First-principles data

monoclinic C4 Hf1 Nb1 Ta2 V2 in No. 7, (2,2) superlattice by GGA-PBEsol → N(E) within ~0.4 eV of E_F 0.329 states/eV per atom
hexagonal Ag2 La1 in No. 191 by GGA-PBEsol → formation energy from the elements -0.27 eV/atom
orthorhombic Al1 As2 Ga1 In2 P2 in No. 25, (1,1) superlattice by LDA → conduction-band effective mass 0.07 m_0
tetragonal Mo1 Si4 W1 in No. 123, (1,1) superlattice by LAK → N(E) within ~0.4 eV of E_F 0.085 states/eV per atom
rhombohedral As1 Cd1 I1 Zn1 in No. 160 by SevenNet-0 (machine-learned potential) (remark: doubtful: it relaxed to a cell whose proportions differ from the given one's by over 8%) → mean atomic volume 34.6 A^3/atom
tetragonal BST 50/50 (BaSrTi₂O₆) in No. 123, (2,2) superlattice by GGA-PBEsol → conduction-band effective mass 0.56 m_0
In1 Sb1 Se2 Te1, 2D form by PBE+D4+SOC (remark: doubtful) → IP 5.56 eV
CaLaPbSn5 in Pmmm, 2 + 2 superlattice by GGA-PBE → calculated bandgap energy 0.00 eV
hexagonal Au2 Pd1 Pt1 in No. 187, (3,3) superlattice by GGA-PBEsol → mean atomic volume 15.9 A^3/atom
gallium monoselenide (GaSe), 2D form, double layer, interlayer rotation 180°, Se–Se eclipsed across the interface by PBE+D3(BJ) → IP 5.60 eV
GeZrO4 in Pc by r²SCAN (remark: doubtful) → orientationally averaged effective hole mass (harmonic average) 3.073 m_0
monoclinic Au1 Bi4 Pd1 Sn4 in No. 5, (1,1) superlattice by PW91 → N(E) within ~0.4 eV of E_F 0.484 states/eV per atom
tetragonal Al1 P1 S2 Se2 in No. 81 by PBE+D3(BJ) → conduction-band effective mass 0.78 m_0
cubic perovskite cesium cadmium tribromide by PBEsol+D3(BJ) (remark: doubtful: it includes the strain energy of another functional's geometry) → formation energy from the elements -1.49 eV/atom [measured: CsCdBr3 (P63/mmc): formation enthalpy -743 kJ/mol, or -1.54 eV/atom (powder, 298.1 K, solution calorimetry)]
S1 Te1 W1, 2D form, two monolayers in the same orientation, sulfur above tungsten by GGA-PBE (remark: doubtful: the gap is so narrow that the bands may be crossed or inverted) → calculated minimum direct band gap 0.577 eV
AlGaP2 in P-4m2, 1 + 1 superlattice by GGA-PBE → orientationally averaged effective hole mass (harmonic average) 0.277 m_0
ScInB2N4 in P3m1, 1 + 1 superlattice by GGA-PBEsol → orientationally averaged effective hole mass (harmonic average) 0.825 m_0
PbSe, sheet, two layers, parallel, Pb over a hollow by LDA (remark: doubtful) → electron affinity 5.82 eV
Ga1 In1 S2, 2D form, double layer, interlayer rotation 180°, S at the Ga top site by r2SCAN+D4 (remark: doubtful) → electron affinity 4.08 eV
orthorhombic Al2 As2 Ga1 Sb2 Ti1 in No. 25, (4,4) superlattice by r²SCAN → maximum atom-resolved spin moment 0.901 μB
tetragonal As2 Co2 Sr1 in No. 139 by GGA-PBE → formation energy from the elements -0.61 eV/atom
Bi1 Sb1 Sn1 Te4, 2D form, parallel-stacked bilayer with Te directly above non-interfacial Te by HSE06@PBE (remark: doubtful) → IP 4.85 eV
FeBr2, sheet by r2SCAN+rVV10 → workfunction 5.25 eV
monoclinic Ag1 Au1 Nb2 Sc2 in No. 8 by GGA-PBEsol (remark: doubtful: it includes the strain energy of another functional's geometry) → formation energy from the elements -0.11 eV/atom